In the lab, CaH2 (Pnma) shows a volume of 12.23 Å³/atom (293 K, diffraction). We ran PW91 on cotunnite-type CaH2 and found that its atomic volume is 12 Å³/atom.

We ran r2SCAN+rVV10 on L21 MnRh2Ti and found that its atomic volume is 14 Å³/atom.

When ordered Hf0.25Ti0.75O2 (P2/m, monoclinic) (-1% biaxial strain in the (001) plane) is calculated with GFN1-xTB (tight binding), the atomic volume is 10 Å³/atom.

When As2 C1 Ca2 Sc2 (P-6m2, hexagonal) (+3.6% uniaxial strain along [0001]) is calculated with PET-MAD-S 1.6 (machine-learned potential), the atomic volume is 24 Å³/atom.

When ordered Mg0.5Cd0.5Te (I-42d, tetragonal) is calculated with WC, the atomic volume is 34 Å³/atom.

When ordered InTe0.5S0.5 (Fmmm, orthorhombic) (+2% biaxial strain in the (100) plane) is calculated with PET-MAD-S 1.6 (machine-learned potential), the atomic volume is 31 Å³/atom.

When ordered Li2Sn0.5Si0.5P2 (Amm2, orthorhombic) (at 12 GPa) is calculated with DFT (PBE), the atomic volume is 15 Å³/atom.

We ran DFT (PBE) on Cd2AlNbS6 (cadmium aluminum niobium sulfide) (R3, rhombohedral) and found that its atomic volume is 22 Å³/atom.

We ran DFT (LDA) on As1 F6 Na1 (Fm-3m, cubic) and found that its atomic volume is 15 Å³/atom.

When the Ta-Os-Fe-Ir compound Ta4OsFe2Ir (R-3m, rhombohedral) (-1.2% uniaxial strain along [0001]) is calculated with DFT (PBEsol), the atomic volume is 15 Å³/atom.

We ran DFT (PBE) on ordered Ba0.5Sr0.5ZrS3 (P-6m2, hexagonal) and found that its atomic volume is 26 Å³/atom.

When ordered NaTa0.5Nb0.5As2 (C2/m, monoclinic) is calculated with DFT (PBE), the atomic volume is 21 Å³/atom.